Computed values

PBEsol, harmonic predicts that V2OsSi (Ama2) has a PBEsol frequency of the lowest zone-center optical mode (imaginary given as negative) of 121 cm⁻¹, a highest zone-centre vibrational frequency in PBEsol neglecting LO–TO splitting of 404 cm⁻¹, a lowest phonon frequency at cell-doubling q-points (PBEsol, negative if imaginary) of 96 cm⁻¹, a PBEsol minimum phonon frequency ω_min (negative if imaginary, otherwise set to 0) of 0 cm⁻¹, a PBEsol highest phonon frequency ω_max of 428 cm⁻¹ and a ⟨ωph⟩ from PBEsol of 253 cm⁻¹. PBEsol, harmonic predicts that Zr3Nb2Ge3B (P63/mcm) has a PBEsol frequency of the lowest zone-center optical mode (imaginary given as negative) of 119 cm⁻¹, a highest zone-centre vibrational frequency in PBEsol neglecting LO–TO splitting of 560 cm⁻¹, a lowest phonon frequency at cell-doubling q-points (PBEsol, negative if imaginary) of 84 cm⁻¹, a PBEsol minimum phonon frequency ω_min (negative if imaginary, otherwise set to 0) of 0 cm⁻¹, a PBEsol highest phonon frequency ω_max of 565 cm⁻¹ and a ⟨ωph⟩ from PBEsol of 227 cm⁻¹. PBEsol, harmonic predicts that LiGe (P4/mmm) has a PBEsol frequency of the lowest zone-center optical mode (imaginary given as negative) of 243 cm⁻¹, a highest zone-centre vibrational frequency in PBEsol neglecting LO–TO splitting of 362 cm⁻¹, a lowest phonon frequency at cell-doubling q-points (PBEsol, negative if imaginary) of 75 cm⁻¹, a PBEsol minimum phonon frequency ω_min (negative if imaginary, otherwise set to 0) of 0 cm⁻¹, a PBEsol highest phonon frequency ω_max of 397 cm⁻¹ and a ⟨ωph⟩ from PBEsol of 214 cm⁻¹. PBEsol, harmonic gives layered LiCoO2 (R-3m) a PBEsol frequency of the lowest zone-center optical mode (imaginary given as negative) of 239 cm⁻¹, a highest zone-centre vibrational frequency in PBEsol neglecting LO–TO splitting of 585 cm⁻¹, a lowest phonon frequency at cell-doubling q-points (PBEsol, negative if imaginary) of 84 cm⁻¹, a PBEsol minimum phonon frequency ω_min (negative if imaginary, otherwise set to 0) of 0 cm⁻¹, a PBEsol highest phonon frequency ω_max of 624 cm⁻¹ and a ⟨ωph⟩ from PBEsol of 410 cm⁻¹. In experiments on LiCoO2 (R-3m), the highest zone-centre phonon is 594 cm⁻¹ (powder, Raman mapping). PBEsol, harmonic gives CsCl-type MgAg a PBEsol frequency of the lowest zone-center optical mode (imaginary given as negative) of 209 cm⁻¹, a highest zone-centre vibrational frequency in PBEsol neglecting LO–TO splitting of 209 cm⁻¹, a lowest phonon frequency at cell-doubling q-points (PBEsol, negative if imaginary) of 47 cm⁻¹, a PBEsol minimum phonon frequency ω_min (negative if imaginary, otherwise set to 0) of 0 cm⁻¹, a PBEsol highest phonon frequency ω_max of 258 cm⁻¹ and a ⟨ωph⟩ from PBEsol of 151 cm⁻¹. PBEsol, harmonic predicts that TaNbSn (Cmcm) (element: Sn) has a PBEsol frequency of the lowest zone-center optical mode (imaginary given as negative) of 88 cm⁻¹, a highest zone-centre vibrational frequency in PBEsol neglecting LO–TO splitting of 216 cm⁻¹, a lowest phonon frequency at cell-doubling q-points (PBEsol, negative if imaginary) of 63 cm⁻¹, a PBEsol minimum phonon frequency ω_min (negative if imaginary, otherwise set to 0) of 0 cm⁻¹, a PBEsol highest phonon frequency ω_max of 222 cm⁻¹ and a ⟨ωph⟩ from PBEsol of 151 cm⁻¹. PBEsol, harmonic predicts that Er3TlB (Pm-3m) has a PBEsol frequency of the lowest zone-center optical mode (imaginary given as negative) of 45 cm⁻¹, a highest zone-centre vibrational frequency in PBEsol neglecting LO–TO splitting of 398 cm⁻¹, a lowest phonon frequency at cell-doubling q-points (PBEsol, negative if imaginary) of -15 cm⁻¹, a PBEsol minimum phonon frequency ω_min (negative if imaginary, otherwise set to 0) of -15 cm⁻¹, a PBEsol highest phonon frequency ω_max of 501 cm⁻¹ and an octahedral rotation mode frequency in PBEsol (negative values denote imaginary frequencies) of -15 cm⁻¹. PBEsol, harmonic predicts that ReRuOs2 (Pmm2) (element: Ru) has a PBEsol frequency of the lowest zone-center optical mode (imaginary given as negative) of 117 cm⁻¹, a highest zone-centre vibrational frequency in PBEsol neglecting LO–TO splitting of 233 cm⁻¹, a lowest phonon frequency at cell-doubling q-points (PBEsol, negative if imaginary) of 101 cm⁻¹, a PBEsol minimum phonon frequency ω_min (negative if imaginary, otherwise set to 0) of 0 cm⁻¹, a PBEsol highest phonon frequency ω_max of 251 cm⁻¹ and a ⟨ωph⟩ from PBEsol of 175 cm⁻¹. PBEsol, harmonic predicts that Li4BaAl (P-3m1) (element: Ba) has a PBEsol frequency of the lowest zone-center optical mode (imaginary given as negative) of 24 cm⁻¹, a highest zone-centre vibrational frequency in PBEsol neglecting LO–TO splitting of 401 cm⁻¹, a lowest phonon frequency at cell-doubling q-points (PBEsol, negative if imaginary) of 15 cm⁻¹, a PBEsol minimum phonon frequency ω_min (negative if imaginary, otherwise set to 0) of 0 cm⁻¹, a PBEsol highest phonon frequency ω_max of 409 cm⁻¹ and a ⟨ωph⟩ from PBEsol of 220 cm⁻¹. PBEsol, harmonic predicts that BaBC7 (P-6m2) has a PBEsol frequency of the lowest zone-center optical mode (imaginary given as negative) of 85 cm⁻¹, a highest zone-centre vibrational frequency in PBEsol neglecting LO–TO splitting of 1441 cm⁻¹, a lowest phonon frequency at cell-doubling q-points (PBEsol, negative if imaginary) of -29 cm⁻¹, a PBEsol minimum phonon frequency ω_min (negative if imaginary, otherwise set to 0) of -29 cm⁻¹ and a PBEsol highest phonon frequency ω_max of 1475 cm⁻¹. PBEsol, harmonic gives B2 AuZn (Pm-3m) a PBEsol frequency of the lowest zone-center optical mode (imaginary given as negative) of 144 cm⁻¹, a highest zone-centre vibrational frequency in PBEsol neglecting LO–TO splitting of 144 cm⁻¹, a lowest phonon frequency at cell-doubling q-points (PBEsol, negative if imaginary) of 18 cm⁻¹, a PBEsol minimum phonon frequency ω_min (negative if imaginary, otherwise set to 0) of 0 cm⁻¹, a PBEsol highest phonon frequency ω_max of 176 cm⁻¹ and a ⟨ωph⟩ from PBEsol of 102 cm⁻¹. PBEsol, harmonic gives ThBi (Fm-3m) a PBEsol frequency of the lowest zone-center optical mode (imaginary given as negative) of 133 cm⁻¹, a highest zone-centre vibrational frequency in PBEsol neglecting LO–TO splitting of 133 cm⁻¹, a lowest phonon frequency at cell-doubling q-points (PBEsol, negative if imaginary) of 18 cm⁻¹, a PBEsol minimum phonon frequency ω_min (negative if imaginary, otherwise set to 0) of 0 cm⁻¹, a PBEsol highest phonon frequency ω_max of 133 cm⁻¹ and a ⟨ωph⟩ from PBEsol of 85 cm⁻¹.